DFT results

r2SCAN gives Nb3O7F (Pnma, no. 62) a r2SCAN gap without the coupling of 2.87 eV. When Nb3O7F (Cmmm) is measured, the band gap is 3.39 eV (powder, UV-Vis diffuse reflectance).
r2SCAN predicts that Mg4GeS6 (Cc, no. 9) has a r2SCAN gap without the coupling of 2.53 eV.
r2SCAN gives Fr2LiAlAs2 (Ibam) a r2SCAN gap without the coupling of 1.60 eV.
r2SCAN predicts that Sr4SiP4 (P-43n, no. 218) has a r2SCAN gap without the coupling of 1.63 eV.
r2SCAN gives rubidium hexafluoroantimonate (RbSbF6) (R-3, no. 148) a r2SCAN gap without the coupling of 6.27 eV.
r2SCAN gives CsReO2F4 (P-421m, no. 113) a r2SCAN gap without the coupling of 3.84 eV.
r2SCAN gives GaSnBrCl4 (C2/m, no. 12) a r2SCAN gap without the coupling of 3.37 eV.
r2SCAN gives K2ZnCr4O14·2H2O (P-1) a r2SCAN gap without the coupling of 2.89 eV.
r2SCAN predicts that BiC3N3H6S6 (P-1) has a r2SCAN gap without the coupling of 2.73 eV.
r2SCAN gives benzene I (C6H6) a r2SCAN gap without the coupling of 4.64 eV. In the lab, it shows a band gap of 7.6 eV (lower end of the quoted range of measured gaps).
r2SCAN predicts that BaCaMgCl6 (P-31c, no. 163) has a r2SCAN gap without the coupling of 6.30 eV.
r2SCAN predicts that C10H11CrNO2 (P21/m, no. 11) has a r2SCAN gap without the coupling of 3.07 eV.
r2SCAN predicts that CsZnP3O9 (R3, no. 146) has a r2SCAN gap without the coupling of 5.74 eV.
r2SCAN gives C7H9NO4S (P-1, no. 2) a r2SCAN gap without the coupling of 3.86 eV.
r2SCAN gives SrCa3Mg4Si8O24 (P2, no. 3) a r2SCAN gap without the coupling of 5.91 eV.
r2SCAN gives C11H7O3Re (P-1, no. 2) a r2SCAN gap without the coupling of 3.80 eV.
r2SCAN gives Y4Te3S4 (C2/m, no. 12) a r2SCAN gap without the coupling of 1.67 eV.
r2SCAN gives Ag3BiSe3 (R3c, no. 161) a r2SCAN gap without the coupling of 0.66 eV.
r2SCAN predicts that Cu3MoO3F3 (R3, no. 146) has a r2SCAN gap without the coupling of 0.81 eV.
r2SCAN predicts that CdPdO3 (R-3, no. 148) has a r2SCAN gap without the coupling of 1.28 eV.
r2SCAN gives C4H8ClCuOS (P21/c) a r2SCAN gap without the coupling of 3.40 eV.
r2SCAN gives SrLuCuSe3 (Cmcm, no. 63) a r2SCAN gap without the coupling of 1.37 eV.
r2SCAN gives Bi2IrS4Br (C2/m, no. 12) a r2SCAN gap without the coupling of 0.89 eV.
r2SCAN predicts that AuRhSe2 (R-3m, no. 166) has a r2SCAN gap without the coupling of 0.35 eV.